DFT results

* monoclinic BiTl₂O₅ (C2/c, monoclinic): SCAN+rVV10 near-Fermi-level density of states (DOS, window half-width ≈ 0.4 eV) 0.193 states/eV per atom
* Al6N3As2Sb (Cm): DFT (PBEsol) ΔE_f -0.57 eV/atom
* monoclinic Cu₃Au₂Ca₂ (C2/m, monoclinic): r2SCAN meta-GGA avg. 1NN shell distance (Cu site) 2.919 Å
* K2NiF4-type Ca₂GeO₄ (I4/mmm, tetragonal), [110] axis strained uniaxially by +1.5%: DFT (PBEsol) volume 11.7 Å³ per atom [lab value: unstrained Ca2GeO4 (Pnma): volume = 14.46 Å³/atom (295 K, diffraction)]
* tetragonal Ag₂Pd₅Zr (I4/mmm, tetragonal): MGGAC 589 nm reflectivity 59.30 %, refractive index at 589 nm 4.009, imaginary part of the refractive index at 589 nm 3.782, refractive index at 193 nm 0.966, imaginary part of the refractive index at 193 nm 1.830
* orthorhombic Cu₃Au₂ (Fdd2, orthorhombic): DFT (PBEsol) computed energy gap 0.00 eV
* CsMgIrCl6 (P312): PET-MAD-S 1.6 (machine-learned potential) (remark: without LO-TO splitting) highest Γ-point phonon frequency 314 cm-1
* tetragonal Al₂NiPt (I4̄m2, tetragonal): DFT (PBEsol) volume 13.1 Å³ per atom
* monoclinic PtSnS₂Se₂ (Pm, monoclinic): GLLB-SC computed minimum direct band gap 1.109 eV
* tetragonal AlCo₃Nb₂ (P4/mmm, tetragonal), under biaxial strain of +3% in the (110) plane: OFR2 near-Fermi-level density of states (DOS, window half-width ≈ 0.2 eV) 0.881 states/eV per atom
* trigonal U₂N₂S (P3̄m1, trigonal): DFT (PBEsol) ΔE_f -1.60 eV/atom
* Ir5Co2SiGe3 (P3m1): DFT (PBEsol) volume 14.2 Å³ per atom